Computed values

CHGNet 0.3.0 (machine-learned potential) gives rock-salt InN (Fm-3m) an incompressibility of 99 GPa. In experiments on InN (Fm-3m), the bulk modulus is 163 GPa (rock-salt, high-pressure phase, zero-pressure value, energy-dispersive XRD).
DFT-r2SCAN predicts that the Ti-Cd compound Ti8Cd (I4/mmm) has a formation energy of 0.02 eV/atom.
DFT-r2SCAN predicts that the Mg-Pd-Zn compound MgPd2Zn (Pm-3m) has a computed electronic band gap of 0.00 eV.
SOGGA gives indium aluminum phosphide (InAl3P4) (P3m1) a computed lowest direct band-gap energy E_dir of 1.643 eV.
DFT-PBEsol predicts that the Hf-Ta-Mn compound HfTa2Mn3 (I4/mmm) (I4/mmm ordered phase, 56% dissimilar pairs) has a V/N of 14.3 Å3/atom.
MACE-MPA-0+D3(BJ) (machine-learned potential) predicts that Cd2PSb3Sn2 (C2) has a formation energy of 0.03 eV/atom.
DFT-PBEsol gives the Au-Al compound Au3Al (I4/mmm) (remark: doubtful: two programs disagree under PBEsol) a reflectance at 589 nm of 66.74 %, an imaginary refractive index (589 nm) of 3.929 and a real part of the complex refractive index at 193 nm of 1.732.
DFT-PBEsol predicts that rubidium rhenium oxide (Rb3ReO4) (Imm2) (remark: doubtful) has a real part of the complex refractive index at 193 nm of 1.482 and an imaginary refractive index (193 nm) of 0.574.
DFT-PBEsol predicts that cobalt germanide (CoGe2) (P4_2/mnm) (ε_biax = +3% in the (001) plane) has a V/N of 16.7 Å3/atom.
PET-OMat-S (machine-learned potential) gives Ge3PtSSe3 (Cm) an incompressibility of 14 GPa.
DFT-PBEsol gives SiO2 (Fd-3m) a me* of 0.58 mₑ. In experiments on SiO2 (amorphous), the electron mass is 0.5 m_e (film, tunnelling effective mass, thermally grown thin oxide, Fowler-Nordheim tunnelling).
DFT-PBEsol gives Cu2Ni (P-3m1) a formation energy of 0.00 eV/atom.
DFT-r2SCAN predicts that magnesium platinum silicide (Mg2Pt3Si) (R-3m) (lattice parameters set to Mg2Ni3Si values) has an average nearest-neighbor distance of 2.449 angstrom and a mean Pt-site bond distance (CN = 12) of 2.603 angstrom.
DFT-r2SCAN gives the Pd-Cd compound Pd7Cd (Fm-3m) (ε_biax = +2.4% in the (110) plane) a V/N of 15.8 Å3/atom.
rMS-RPBEl gives the Y-Ag-In compound YAg4In (Cmmm) (remark: doubtful: it includes the strain energy of another functional's geometry) a formation energy of -0.24 eV/atom.
r2SCAN+D3(BJ) predicts that CO2 (R-3c) (at 2 GPa) (remark: without LO-TO splitting) has a maximum zone-center phonon frequency (no LO-TO splitting) of 2421 cm^-1. In experiments on CO2 (alpha-CO2 (cubic), Pa-3), the highest zone-centre phonon is 2344 cm⁻¹ (film, 65 K, infrared transmission spectroscopy).
DFT-HSE06 gives magnesium manganese oxide (Mg3MnO4) (Pmmm) (ε_biax = -1.6% in the (010) plane) a net magnetization of 0.00 μB per atom.
DFT-PBEsol predicts that hafnium cobalt carbide (Hf2Co6C) (Fm-3m) (spin polarization neglected) has a computed electronic band gap of 0.00 eV.
DD-RSH-CAM predicts that C4H12Ag2N4O8Pt (P2_1/c) has a computed electronic band gap of 5.45 eV.
DFT-r2SCAN gives Cu4P3S4 (P-1) a longest Cu bond length in the first coordination shell of 2.922 angstrom.
DFT-r2SCAN gives Ge7HfN8O4 (Imm2) a me* of 0.44 mₑ.
B3LYP gives silver gallium sulfide (AgGaS2) (P3m1) a V/N of 20.1 Å3/atom. In the lab, AgGaS2 (I-42d) shows a volume of 21.15 Å³/atom (diffraction).
PET-MAD-S 1.6 (machine-learned potential) gives the Ba-Mg-Zn compound Ba4Mg3Zn (P4/mmm) ((001)-plane biaxial strain: +2.4%, cell clamped out of plane) a strain-induced change in total energy of 5.629 meV atom⁻¹ and a mean in-plane stress (negative in compression) of 0.907 GPa.
LDA+SOC predicts that titanium manganese arsenide (TiMnAs) (P-62m) (parallel spins) has a net magnetization of 0.11 μB per atom.